{"compound": "(011̄8)-oriented Zr₃TiC₄ surface", "space_group": "R3̄m, No. 166", "system": "slab: large", "method": "the study of adsorption in BEEF-vdW (on RPBE's structures)", "BEEF-vdW ensemble uncertainty in the H adsorption energy [eV]": 0.14, "BEEF-vdW ensemble uncertainty in the N adsorption energy [eV]": 0.23, "BEEF-vdW ensemble standard deviation of E_ads(H) − E_ads(N) [eV]": 0.15}
{"compound": "Ir2Mo4N3", "space_group": "P63/mmc", "method": "r²SCAN", "net magnetic moment μ [μB/atom]": 0.00}
{"compound": "MgZn2SnPN5", "space_group": "P21", "method": "r2SCAN+rVV10", "ρ [g/cm^3]": 5.35, "decomposition energy (negative if stable) [meV/atom]": 14, "atomization energy per atom [eV per atom]": 4.20}
{"compound": "Li2Zr3Sn3N", "space_group": "P63/mcm", "method": "GGA-PBEsol", "ΔH_f [eV per atom]": -0.83}
{"compound": "(0001)-oriented Ca₄MgTe₅ surface", "space_group": "R3̄m, No. 166", "method": "r2SCAN+rVV10", "specific surface energy [J/m^2]": 0.64}
{"compound": "(011̄3)-oriented Pt₃Ga₂Si₄ surface", "space_group": "P3̄m1, No. 164", "method": "r²SCAN", "specific surface energy [J/m^2]": 1.16}
{"compound": "NaRhS₂", "space_group": "R3̄m, No. 166", "system": "H at an interstitial site (Hᵢ)", "method": "the study of a defect (r2SCAN, against HSE06's band edges)", "defect formation enthalpy at mid-gap E_F under the growth conditions most favourable to the defect [eV]": 1.65, "formation energy of interstitial H⁺ with the Fermi level at the valence band maximum (H₂ gas reference) [eV]": 0.61}
{"compound": "B7AsO12", "space_group": "P21/c", "method": "HSE", "calculated minimum direct energy gap [eV]": 6.99}
{"compound": "CuScS₂", "space_group": "P3̄m1, No. 164", "method": "r2SCAN+rVV10", "cell volume per atom [Å^3/atom]": 18.4, "experimental value": "CuScS2 (P3m1): volume 18.40 Å³/atom (diffraction)"}
{"compound": "BiVO₃", "space_group": "R3c, No. 161", "method": "r²SCAN", "cell volume per atom [Å^3/atom]": 12.3}
{"compound": "Mn3PtB4", "space_group": "Pmmm", "method": "r²SCAN", "net magnetic moment μ [μB/atom]": 0.00}
{"compound": "SnTcSb₁₀As₁₂Te₃₆", "space_group": "Pm, No. 6", "method": "r2SCAN+rVV10", "cell volume per atom [Å^3/atom]": 31.0}
{"compound": "CuCo₅Te₈", "space_group": "F4̄3m, No. 216", "method": "r²SCAN", "ΔH_f [eV per atom]": -0.13}
{"compound": "BeGa₂O₄", "space_group": "Fd3̄m, No. 227", "method": "DD-RSH-CAM with spin-orbit coupling", "calculated band-gap energy [eV]": 7.49}
{"compound": "Ca₂Mg₁₂Mn₄Rh₉Pd₈", "space_group": "P3̄m1, No. 164", "method": "r²SCAN", "ρ [g/cm^3]": 6.92, "decomposition energy (negative if stable) [meV/atom]": 28, "atomization energy per atom [eV per atom]": 3.98, "electronic DOS g(E_F) [per eV per atom]": 0.35}
{"compound": "Cs₂CaCl₄", "space_group": "Pbam, No. 55", "method": "r²SCAN", "ΔH_f [eV per atom]": -2.47}
{"compound": "Ca4SnSe5", "space_group": "I4/m", "system": "(100) surface", "method": "r2SCAN+rVV10", "specific surface energy [J/m^2]": 0.63}
{"compound": "(011̄2)-oriented Pd₅Pt₃SiAs₁₅ surface", "space_group": "R3, No. 146", "system": "slab: large", "method": "the study of adsorption in HSE06 (starting from r2SCAN's structures)", "remark": "on one of two sides that nearly tie", "adsorption energy E_ads of H at the HSE06 level [eV]": -0.31, "adsorption energy E_ads of S at the HSE06 level [eV]": 0.15, "ΔΔE_ads(H − S) from HSE06 hybrid DFT [eV]": -0.46}
{"compound": "RbCuO", "space_group": "I4/mmm, No. 139", "method": "HSE06 with spin-orbit coupling", "E_g,dir − E_g (HSE06+SOC) [eV]": 0.00, "decrease in the HSE06 bandgap on including SOC [eV]": 0.02}
{"compound": "ThHfCN", "space_group": "R3m, No. 160", "method": "r²SCAN", "ΔH_f [eV per atom]": -1.22}
{"compound": "Na₂Ba₂HgPo₂Te", "space_group": "R3̄m, No. 166", "method": "HSE", "calculated band-gap energy [eV]": 1.65}
{"compound": "Ca₃Cu₄WO₈", "space_group": "C2/m, No. 12", "method": "HSE", "net magnetic moment μ [μB/atom]": 0.00}
{"compound": "Hf₃Zr₂Nb₃N₈", "space_group": "Im3̄m, No. 229", "method": "r²SCAN", "cell volume per atom [Å^3/atom]": 11.4}
{"compound": "CsBa₄Nb₅WO₂₀", "space_group": "Pmmm, No. 47", "method": "r²SCAN", "cell volume per atom [Å^3/atom]": 16.7}
{"compound": "Ba₇Hf₄Nb₂O₁₉", "space_group": "I4/mmm, No. 139", "method": "r²SCAN", "ρ [g/cm^3]": 7.59, "decomposition energy (negative if stable) [meV/atom]": 5, "atomization energy per atom [eV per atom]": 6.76, "electronic DOS g(E_F) [per eV per atom]": 0.08}
{"compound": "GaAl2N3", "space_group": "P3m1", "system": "(11-20) surface", "method": "r²SCAN", "specific surface energy [J/m^2]": 2.30}
{"compound": "Mn2TaSe6", "space_group": "C2/m", "method": "r2SCAN+rVV10", "cell volume per atom [Å^3/atom]": 21.9}
{"compound": "Fe₃Pt₅Si", "space_group": "P4/mmm, No. 123", "system": "elements: metals", "method": "r²SCAN", "lowest energy change on exchanging the positions of two dissimilar atoms [eV]": 0.85}
{"compound": "Ta₂Se", "space_group": "P4/nmm, No. 129", "method": "r²SCAN", "fraction of the Wulff shape covered by the predominant {hkl} family [%]": 90, "flatness of the Wulff construction": 18.16, "elongation of the crystal's equilibrium form": 1}
{"compound": "CaYPt₂Sb₂", "space_group": "P4̄m2, No. 115", "method": "r²SCAN", "cell volume per atom [Å^3/atom]": 24.0}
{"compound": "PdSi9", "space_group": "P-3m1", "method": "r²SCAN", "ρ [g/cm^3]": 3.08, "decomposition energy (negative if stable) [meV/atom]": 51, "atomization energy per atom [eV per atom]": 4.66, "electronic DOS g(E_F) [per eV per atom]": 0.07}
{"compound": "TiV₄₇Ga₁₅BC₁₆", "space_group": "Pm, No. 6", "method": "r²SCAN", "ΔH_f [eV per atom]": -0.49}